Computed values

compound & space group & functional & remark & result & expt. \\
\hline
At$_{2}$Ba$_{4}$BiSb & P2/m, #10 & r²SCAN+rVV10 & - & Ba 5p orbital occupancy per atom 6.0; DOS-weighted average of E − E$_{VBM}$ over occupied Ba 5p states -13.41 eV; Bi 6s orbital occupancy per atom 1.8; DOS-weighted average of E − E$_{VBM}$ over occupied Bi 6s states -8.96 eV; Bi 6p orbital occupancy per atom 5.0; DOS-weighted average of E − E$_{VBM}$ over occupied Bi 6p states -0.43 eV & - \\
Y5Ga2Sn2 & Cmce & DFT (r2SCAN) & - & ε$_{2}$ at 0.5 eV excluding the intraband (Drude) term 43; ε$_{2}$ at 0.75 eV excluding the intraband (Drude) term 41; ε$_{2}$ at 1 eV excluding the intraband (Drude) term 36; ε$_{2}$ at 1.25 eV excluding the intraband (Drude) term 30; ε$_{2}$ at 1.5 eV excluding the intraband (Drude) term 21; ε$_{2}$ at 2 eV excluding the intraband (Drude) term 12 & - \\
GaHf$_{6}$In & P4/mmm, #123 & DFT (r2SCAN) & - & reflectance (λ = 450 nm) 54 %; reflectance (λ = 550 nm) 58 %; reflectance (λ = 633 nm) 65 %; reflectance (λ = 650 nm) 64 % & - \\
B2 CoSc & - & DFT (r2SCAN) & - & average volume per atom 15.4 Å³/atom & volume 15.55 Å³/atom (diffraction) \\
CsLaGe2Br8 & P-1 & r²SCAN+rVV10 & - & average volume per atom 37.1 Å³/atom & - \\
LiCrGeO4 & Imma & r²SCAN+U & - & m$_{e}$* (DOS) 0.62 m₀; conduction band effective density of states N$_{c}$ at 300 K 1.2e+19 cm^-3; E(next same-spin CB) − E(lowest CB) 0.62 eV; m$_{h}$ 3.7 m₀; hole density-of-states effective mass 8.6 m₀; effective density of states at the valence band edge at 300 K 6.3e+20 cm^-3 & - \\
(C$_{4}$H$_{10}$N$_{2}$)(C$_{6}$H$_{6}$O$_{2}$) & P$\bar{1}$, #2 & r²SCAN+rVV10 & - & stiffness matrix element C$_{45}$ -3.5 GPa; stiffness matrix element C$_{46}$ -3.9 GPa; stiffness matrix element C$_{56}$ 6.7 GPa & - \\
ZnIn3 & R-3m & DFT (r2SCAN) & - & Bader partial charge averaged over Zn sites -0.10 e; Bader partial charge averaged over In sites 0.03 e & - \\
HoNiP & P63/mmc & DFT (r2SCAN) & - & mean Bader atomic volume of holmium 15.0 Å^3; mean Bader atomic volume of nickel 14.6 Å^3; mean Bader atomic volume of phosphorus 19.9 Å^3 & - \\
C$_{2}$Cs$_{2}$O$_{6}$Pb & R$\bar{3}$m, #166 & DFT (r2SCAN) & - & calculated E$_{g}$^dir (with SOC) 3.78 eV & - \\
Cu$_{3}$MnO$_{14}$V$_{4}$ & P1, #1 & r²SCAN+U & - & O 2p orbital occupancy per atom 4.9; DOS-weighted average of E − E$_{VBM}$ over occupied O 2p states -3.76 eV & - \\
Bi9I2 & P21/m & r²SCAN+rVV10 & - & unscreened Drude plasma energy 2.19 eV; lowest bare plasma energy over all polarisations 1.42 eV; first (lowest) plasmon energy 15.00 eV; solar-weighted absorptance of an optically thick sample 48 %; T$_{lum}$ (film thickness 10 nm) 14 %; bandwidth of hyperbolic dispersion 0.00 eV & - \\
AlBaGeZn$_{2}$ & Imm2, #44 & DFT (r2SCAN) & metallic, and in good metals electrons carry most of the heat & electron thermal conductivity k$_{e}$ at 300 K (WF law) 25 W/m-K; bulk/shear modulus ratio 1.40; speed of longitudinal sound waves 4.43 km s⁻¹; transverse speed of sound 2.68 km s⁻¹; Debye sound velocity v$_{D}$ 2.97 km s⁻¹; Debye temperature θ$_{D}$ 316 K; κ$_{L}$,min 0.70 W/m-K & - \\
F$_{8}$Ni$_{2}$Sr & C2, #5 & r²SCAN+U & - & EFG V$_{zz}$ (Sr) -2.81 ×10²¹ V/m²; asymmetry parameter of the electric field gradient at Sr 0.85; magnitude of the Sr quadrupole coupling constant 20.7 MHz; highest ν$_{NQR}$(Sr) 3.24 MHz; EFG V$_{zz}$ (Ni) -6.24 ×10²¹ V/m²; asymmetry parameter of the electric field gradient at Ni 0.49 & - \\
Cu$_{3}$Ir$_{2}$ & R$\bar{3}$m, #166 & DFT (r2SCAN) & - & average volume per atom 12.8 Å³/atom & - \\
GeSc$_{6}$Te$_{5}$ & C2/m, #12 & DFT (r2SCAN) & - & optical dielectric constant (real part, 633 nm) 6.8; ε″(633 nm) 5.7 & - \\